formula, space group, system, experiment, theory, remark, result
zinc blende ZnS, -, "Ni_Zn, 1/16 substitution", -, HSE12s, -, calculated HOMO-LUMO gap 1.617 eV; total magnetization of the cell 2 μ_B; maximum site-projected spin moment 1.623 μ_B
Pd4Cu3Ga2, -, "(10-10) slab, thickness t ≈ 7 Å (ordered-cell indices), Mn substitution at the outermost Cu sites", -, DFT (PBEsol), -, calculated energy gap 0.00 eV
SrMgAgZn, R3m, "(11-20) surface, 4.7 Å film", -, BEEF-vdW, -, WF 3.27 eV
Ni3Ag3Sn2, "Pmm2, #25", -, -, MN15-L, -, electronic density of states near the Fermi level (within about 0.4 eV) 0.562 states/eV per atom
L12 ScIr3, -, "v_Sc⁰, 32 atoms/cell", -, HSE06 hybrid DFT, -, electronic density of states near the Fermi level (within about 0.4 eV) 0.664 states/eV per atom
Zr2Ge3SiN8, "Imm2, #44", "v_N⁰ (next to 3 Ge), 28 atoms/cell", -, r2SCAN meta-GGA, -, mean radial shift ⟨Δr⟩ of the defect's first neighbours (negative if inward) 0.083 Å; largest displacement of a host atom 0.282 Å
Ti2TeSe6, -, "Po_Te in a sheet, 1/5 substitution", -, HSE06 hybrid DFT, -, calculated largest eigenvalue gap in the neighborhood of the Fermi level 0.949 eV; calculated HOMO-LUMO gap 0.949 eV
Ti3Pd2PtIn3, "P-62m, #189", -, -, BEEF-vdW, -, atomic volume 18.2 Å3/atom
hcp Ni, "P63/mmc, #194", "Al_Ni, 1/36 substitution", -, r2SCAN+rVV10, doubtful, energy of substitution -1.50 eV
CsH6AsC2Se2, "C2/c, #15", "v_As⁰, pure-element reservoirs, 48-atom supercell", -, r2SCAN meta-GGA, -, formation energy 1.83 eV
Zn3CdSn4As6Sb2, "P1, #1", -, -, HSE06 hybrid DFT, -, calculated energy gap 0.39 eV
LaSb5O12, "R-3m, #166", "Bi_Sb (6-fold site), 1/10 substitution", -, r2SCAN+rVV10, -, energy of substitution 2.75 eV
SrLaAg2Ge2, "P-3m1, #164", "La_i⁰, 24 atoms/cell", -, DFT (PBEsol), -, electronic density of states near the Fermi level (within about 0.4 eV) 0.280 states/eV per atom
wurtzite MnTe(11-20) surface, -, 4.4 Å thick film, -, SevenNet-l3i5 (machine-learned potential), not the ground state, surface formation energy 0.24 J m-2
Ti2HfNb2C5, "R3m, #160", "Nb_Ti⁰ (site 2 of 2), 40 atoms/cell", -, HISS, -, electronic density of states near the Fermi level (within about 0.4 eV) 0.196 states/eV per atom
InGaB4As6, "Cm, #8", -, -, HSE06 hybrid DFT, -, calculated energy gap 0.95 eV
BeTlCl3(110) surface, "C2/m, #12", 13.5 Å thick film, -, r2SCAN+SOC, doubtful: it includes the strain energy of another functional's geometry, surface formation energy 0.11 J m-2
AgCl, "R3m, #160", "S_Cl (site 2 of 4), 1/16 substitution", -, HSE06 hybrid DFT, doubtful: it includes the strain energy of another functional's geometry, energy of substitution 2.49 eV
Ti6In2N, "P-3m1, #164", "v_In⁰, 27 atoms/cell", -, DFT (PBEsol), -, electronic density of states near the Fermi level (within about 0.4 eV) 1.237 states/eV per atom
TiPd4Al3(11-20) surface, "R-3m, #166", 6.5 Å thick film, -, WC, -, WF 4.40 eV
Co2N, "Pnnm, #58", -, volume 9.52 Å³/atom (diffraction), PET-OMat-S (machine-learned potential), -, atomic volume 9.1 Å3/atom
Mg6RhBi2, P-62m, -, -, DFT-LDA, doubtful, electronic density of states near the Fermi level (within about 0.2 eV) 0.306 states/eV per atom
Au2Ag3In2, "C2/m, #12", "Pd_Ag (next to 5 Ag, 4 Au and 3 In), 1/12 substitution", -, DFT (PBEsol), -, electronic density of states near the Fermi level (within about 0.4 eV) 0.269 states/eV per atom
ZrNiSi(001) surface, "P4/nmm, #129", 6.3 Å thick film, -, DFT (PBEsol), -, WF 3.03 eV
NbMoRuC(11-20) surface, "P-6m2, #187", 6.0 Å thick film, -, r2SCAN+D3(BJ)-ATM, -, surface formation energy 2.98 J m-2
Ta10Ga6C, "P-31m, #162", "Ge_Ga, 1/12 substitution", -, r2SCAN+SOC, -, electronic density of states near the Fermi level (within about 0.4 eV) 0.398 states/eV per atom
Mg3VO4, "P2/c, #13", "neutral vanadium on the Mg site (site 2 of 3), 32 atoms/cell", -, PBEsol+DMFT, -, maximum dynamically screened moment of a d shell in the paramagnetic state 2.902 μ_B; largest equal-time local magnetic moment of any d shell 2.981 μ_B
CuSnSbSe3(010) surface, "P21/m, #11", 10.0 Å thick film, -, DFT (PBEsol), -, E_vac − E_CBM 4.29 eV
TaNb2C3(100) surface, "P4/nmm, #129", 4.7 Å thick film, -, HSE06 hybrid DFT, doubtful: it includes the strain energy of another functional's geometry, surface formation energy 3.60 J m-2
Y2Pt2In3, C2/m, "(001) surface, 20.3 Å film", -, v2-sregTM, -, WF 4.05 eV
PbO2, -, "(110) film, about 9 Å thick, with Se for the outermost O", -, HSE06 hybrid DFT, -, calculated energy gap 1.39 eV
Ca3Ag2Zn(100) surface, "Cmmm, #65", 7.7 Å thick film, -, HSE06 hybrid DFT, doubtful: it includes the strain energy of another functional's geometry, surface formation energy 0.62 J m-2